DFT results

| Compound | Symmetry | System | Theory | Remark | Result | experimental value |
|---|---|---|---|---|---|---|
| Al2InSc2N5 | #166 | - | PET-MAD-S 1.6 (machine-learned potential) | doubtful: the k-mesh, or the interpolation on it, may be too coarse | mean lattice thermal conductivity at 300 K 9.987 W/(m K); lattice thermal conductivity along the c axis at 300 K 7.256 W/(m K); mean lattice thermal conductivity at 300 K with a single isotope of each element 9.992 W/(m K) | - |
| CuRh2Ge | #225 | - | mBEEF | - | density of states within about 0.2 eV of the Fermi level 0.356 states/eV per atom; mean Fermi velocity 5.710 10⁵ m/s | - |
| tetragonal monostrontium ruthenate | #140 | - | r²SCAN+SOC | - | density of states within about 0.2 eV of the Fermi level 0.254 states/eV per atom; largest spin moment on one atom 1.423 μB; largest orbital moment on one atom, in size 0.031 μB | SrRuO3 (Pnma): ordered moment 1.4 μB (for Ru, neutron powder diffraction) |
| InCuSiS4 | #82 | - | vdW-DF-cx | - | computed smallest direct gap 1.657 eV | - |
| tricarbon disulfide | #64 | at a pressure of 1 GPa | r²SCAN+D3(BJ) | - | lowest optical phonon at the zone centre (negative if imaginary) 34.21 cm⁻¹ | - |
| Ga5P3Se3 | Pmm2 | - | HSEsol | - | hole mass (harmonic mean over directions) 0.560 m_e; shear modulus (Hill average) 37.18 GPa; Young's modulus (Hill average) 92.93 GPa; Poisson's ratio (Hill average) 0.250; longitudinal speed of sound in a polycrystal 4.875 km/s; transverse speed of sound in a polycrystal 2.816 km/s | - |
| RuLaSi | #129 | - | HISS | - | volume 22 Å³/atom | volume 20.92 Å³/atom (diffraction) |
| Sc3InN4 | Pmmm | - | PET-OMat-S+D3(BJ) (machine-learned potential) | - | volume 12 Å³/atom | - |
| Al3PtY2 | #166 | - | DFT (PBEsol) | - | resistivity times mean free path, ρλ (in the basal plane) 16.39 10⁻¹⁶ Ω m²; resistivity times mean free path, ρλ (along c) 12.87 10⁻¹⁶ Ω m²; Poisson's ratio (Hill average) 0.257; longitudinal speed of sound in a polycrystal 5.309 km/s; transverse speed of sound in a polycrystal 3.037 km/s; elastic Debye temperature 377.0 K | - |
| fluorite-type platinum dialuminide | - | shear strain of +3.38% between the [001] and [110] directions | r2SCAN meta-GGA | - | mean distance to the nearest neighbour 2.543 Å; shortest distance from Al to its first shell of neighbours 2.543 Å; longest distance from Al to its first shell of neighbours 2.573 Å | - |
| SnPbSc2O6 | #146 | +2% isotropic strain within the (0001) plane | SG4 | - | volume 13 Å³/atom | - |
| PdNi2Ga | P4/mmm | - | rMS-RPBEl | - | density of states within about 0.2 eV of the Fermi level 0.573 states/eV per atom; mean Fermi velocity 3.130 10⁵ m/s; spin polarisation near the Fermi level -61.78 %; largest spin moment on one atom 0.469 μB | - |